Computed values

β-brass (CuZn) [Pm-3m] by PBEsol -> volume per atom 12 A^3/atom; vs observed: volume = 12.77 Å³/atom (diffraction)
LiAsF6 [R-3] by PET-OMAD-S (machine-learned potential) -> volume per atom 12 A^3/atom
AgAuI2 [I4/mcm] by r2SCAN -> volume per atom 28 A^3/atom
zinc-blende AlP [F-43m], at 1.5 GPa by optB86b-vdW -> volume per atom 20 A^3/atom
Ge5Si [I-4m2] by GFN1-xTB (tight binding) -> volume per atom 24 A^3/atom
Na2HgO2 [I4/mmm], (001) plane strained biaxially by -3% by PBE+D3(BJ) -> volume per atom 15 A^3/atom; vs observed: unstrained Na2HgO2 (I4/mmm): volume = 15.49 Å³/atom (diffraction)
rocksalt BaTe, -0.75% axial strain in the [001] direction by PBE+D3(BJ) -> volume per atom 42 A^3/atom; vs observed: unstrained BaTe (Fm-3m): volume = 42.62 Å³/atom (diffraction)
NaAsCO [R3m] by SevenNet-0 (machine-learned potential) (remark: doubtful: it relaxed to a cell whose proportions differ from the given one's by over 8%) -> volume per atom 36 A^3/atom
TiNbCN [P4/mmm] by PBE -> volume per atom 11 A^3/atom
Cu, (001) plane strained biaxially by +1.6% by MACE-MPA-0 (machine-learned potential) -> volume per atom 12 A^3/atom; vs observed: unstrained Cu (Fm-3m): volume = 11.60 Å³/atom (diffraction)
GaBAs2 [I-42d] by SevenNet-0 (machine-learned potential) -> volume per atom 18 A^3/atom
B1 RbI by PBE+D3 -> volume per atom 52 A^3/atom; vs observed: volume = 49.47 Å³/atom (diffraction)
γ-MoC by CHGNet 0.3.0 (machine-learned potential) -> volume per atom 10 A^3/atom
zincblende BP [F-43m] by PET-OMAD-S (machine-learned potential) -> volume per atom 12 A^3/atom; vs observed: volume = 11.68 Å³/atom (diffraction)
rocksalt NaBr by r2SCAN -> volume per atom 26 A^3/atom; vs observed: volume = 26.65 Å³/atom (305 K, diffraction)
ZnSe, -1.6% axial strain in the [001] direction by Stillinger-Weber (force field) -> volume per atom 23 A^3/atom; vs observed: unstrained ZnSe (F-43m): volume = 22.76 Å³/atom (diffraction)
rock-salt ZrC [Fm-3m] by r2SCAN -> volume per atom 13 A^3/atom; vs observed: volume = 12.98 Å³/atom (298 K, diffraction)
SrPd5 [P6/mmm] by LDA -> volume per atom 18 A^3/atom; vs observed: volume = 18.37 Å³/atom (diffraction)
Ta2WCN2 [P-6m2] by PBE -> volume per atom 11 A^3/atom
Cu3Au-type PtCu3, pressurized to 1.5 GPa by PET-OMAD-S (machine-learned potential) -> volume per atom 12 A^3/atom
hcp Cd by r2SCAN (remark: doubtful: it relaxed to a cell whose proportions differ from the given one's by over 8%) -> volume per atom 22 A^3/atom; vs observed: volume = 21.59 Å³/atom (diffraction)
fluorite-type SrCl2 [Fm-3m] by optB88-vdW -> volume per atom 28 A^3/atom; vs observed: volume = 28.23 Å³/atom (diffraction)
zincblende Sn0.5Ge0.5, (001) plane strained biaxially by -1.5% by WC -> volume per atom 28 A^3/atom
PdTi [P4/mmm] by AM05 -> volume per atom 15 A^3/atom; vs observed: PdTi (Pm-3m): volume = 16.08 Å³/atom (diffraction)
alpha-Sn [Fd-3m] by PBEsol -> volume per atom 35 A^3/atom; vs observed: volume = 34.19 Å³/atom (diffraction)
rocksalt RbF, pressurized to 3 GPa by rSCAN -> volume per atom 20 A^3/atom; vs observed: RbF (Fm-3m) at ambient pressure: volume = 22.43 Å³/atom (diffraction)
B1 ScS, +2.25% axial strain in the [110] direction by PBE -> volume per atom 18 A^3/atom; vs observed: unstrained ScS (Fm-3m): volume = 17.23 Å³/atom (diffraction)
ordered Mg0.5Hg0.5S [P-4m2] by PBE+D3(BJ) -> volume per atom 24 A^3/atom
Cu3Sn [P63/mmc] by PBE -> volume per atom 15 A^3/atom; vs observed: Cu3Sn (Cmcm): volume = 14.27 Å³/atom (293 K, diffraction)
ZrNb3C4 [Pmmm] by r2SCAN -> volume per atom 12 A^3/atom
B2 RuTi [Pm-3m] by PET-OMAD-S (machine-learned potential) -> volume per atom 14 A^3/atom; vs observed: volume = 14.42 Å³/atom (diffraction)
ordered Sr0.75Ca0.25S [Pm-3m] by PBE -> volume per atom 27 A^3/atom